DFT results

We ran PET-OMat-S (machine-learned potential) on Hf2TiRuN4 (Pmmm) and found that its lowest optical phonon frequency at Γ (imaginary shown as negative) is -176.6 cm^-1.
When HfNbGe<sub>4</sub> (F222, #22) (biaxial ε<sub>∥</sub> = +3%, (001) plane) is calculated with PET-MAD-S 1.6 (machine-learned potential), the elastic strain energy is 17.78 meV/atom and the avg. in-plane stress (+ = tension) is 5.338 GPa.
When β-Fe2PO5 (I41/amd) (-1% biaxial strain in the (001) plane) is calculated with MACE-MPA-0 (machine-learned potential), the atomic volume is 11.5 Å3/atom. Experimentally, unstrained Fe2PO5 (I41/amd) has a volume of 11.13 Å³/atom (17 K, diffraction).
We ran DFT (PBE) on Pt<sub>6</sub>TiSi<sub>2</sub> (P-6, #174) (biaxial ε<sub>∥</sub> = -1%, (0001) plane) and found that its D(E) averaged from about 0.2 eV below to about 0.2 eV above E<sub>F</sub> is 0.220 states/eV per atom, its elastic strain energy is 1.439 meV/atom and its avg. in-plane stress (+ = tension) is -1.683 GPa.
When HfSSe (P-3m1) (P-3m1 order with 38% unlike pairs) is calculated with r²SCAN+D3(BJ), the formation energy is -1.72 eV atom⁻¹.
When CaVSi2O7 (Cmcm) is calculated with DFT (r2SCAN), the magnetic moment is 0.09 Bohr magnetons per atom.
When Nb3AsP2 (Cm) (Cm order with 42% unlike pairs) is calculated with DFT (PBE), the D(E) averaged from about 0.4 eV below to about 0.4 eV above E<sub>F</sub> is 0.289 states/eV per atom and the energy measured from that of the Cm ordering with an unlike-pair fraction of 25% is 4.143 meV/atom.
We ran SevenNet-0 (machine-learned potential) on CdHg<sub>3</sub>S<sub>2</sub>Te<sub>2</sub> (Cmm2, #35) and found that its formation energy is -0.23 eV atom⁻¹.
We ran DFT (LDA) on ZnGeN2 (R3m) and found that its Hill-averaged shear modulus G<sub>H</sub> is 82.83 GPa, its Young's modulus E in the Hill approximation is 215.1 GPa, its C11 is 307.9 GPa, its C12 is 131.7 GPa, its C13 is 94.18 GPa and its C33 is 343.9 GPa.
When Cs2KScI6 (Fm-3m) is calculated with DFT (PBEsol) (remark: doubtful), the conduction-band effective mass is 1.58 m_0.
When TiSnO<sub>4</sub> (Pnc2, #30) (-0.8% [010] uniaxial strain) is calculated with DFT (PBE), the atomic volume is 11.5 Å3/atom.
We ran rSCAN on BaSrRu<sub>2</sub>O<sub>6</sub> (Amm2, #38) (biaxial ε<sub>∥</sub> = +1%, (010) plane) and found that its D(E) averaged from about 0.2 eV below to about 0.2 eV above E<sub>F</sub> is 0.566 states/eV per atom.
We ran PET-OMat-S (machine-learned potential) on beta-quartz SiO<sub>2</sub> (biaxial ε<sub>∥</sub> = +1.5%, (0001) plane) and found that its atomic volume is 14.2 Å3/atom. As measured, unstrained SiO2 (P6222) has a volume of 13.23 Å³/atom (diffraction).
We ran DFT (PBE) on Nb<sub>3</sub>Mo<sub>3</sub>Al<sub>2</sub> (Pmm2, #25) and found that its atomic volume is 16.5 Å3/atom.
When TiSiO<sub>4</sub> (C2, #5) (biaxial ε<sub>∥</sub> = +2%, (001) plane) is calculated with MS2 (remark: doubtful), the hole eff. mass (directional harmonic avg.) is 1.860 m_0.
When ordered WSe<sub>1.25</sub>Te<sub>0.75</sub> (Pm, #6) is calculated with PBE+D3(BJ), the atomic volume is 21.6 Å3/atom.
When PbAs<sub>2</sub>S<sub>4</sub> (Pnma, #62) (at a pressure of 1.5 GPa) is calculated with DFT (PBE), the longest As–X distance (X = first-shell neighbor) is 2.690 angstrom and the change in cell volume is -6.207 %.
When PdNiSi (P-62m, #189) is calculated with DFT (LDA), the D(E) averaged from about 0.2 eV below to about 0.2 eV above E<sub>F</sub> is 0.233 states/eV per atom.
We ran rSCAN on Pb3Nb2SnO9 (Pm) and found that its calculated min. direct gap is 2.418 eV.
When PbSi7 (Pm) is calculated with DFT (PBE), the formation energy is 0.17 eV atom⁻¹.
When TaSiCSn (Pmm2, #25) (-1% [001] uniaxial strain) is calculated with DFT (r2SCAN), the D(E) averaged from about 0.2 eV below to about 0.2 eV above E<sub>F</sub> is 0.592 states/eV per atom.
We ran PET-OMat-S (machine-learned potential) on Ba<sub>3</sub>CaMn<sub>4</sub>O<sub>12</sub> (P-3m1, #164) (remark: not the ground state) and found that its lowest optical phonon frequency at Γ (imaginary shown as negative) is -202.8 cm^-1.
When MoCoSiGe (Pmm2) is calculated with PET-OMat-S (machine-learned potential), the Hill-averaged shear modulus G<sub>H</sub> is 47.38 GPa, the Young's modulus E in the Hill approximation is 130.6 GPa, the Hill-averaged Poisson ratio is 0.378, the v<sub>L</sub> (polycrystal) is 5.507 km s⁻¹, the shear sound speed (polycrystalline) is 2.438 km s⁻¹ and the Debye temperature from elastic constants is 345.7 K.
We ran DFT (r2SCAN) on TiVSi<sub>4</sub> (F222, #22) (biaxial ε<sub>∥</sub> = +1%, (100) plane) and found that its lattice parameter a is 4.651 angstrom, its unit-cell parameter b is 8.172 angstrom, its cell parameter along the c axis is 8.490 angstrom, its calculated density is 4.346 g/cm³, its average distance from each atom to its closest neighbor is 2.502 angstrom and its shortest Si nearest-neighbour distance is 2.488 angstrom.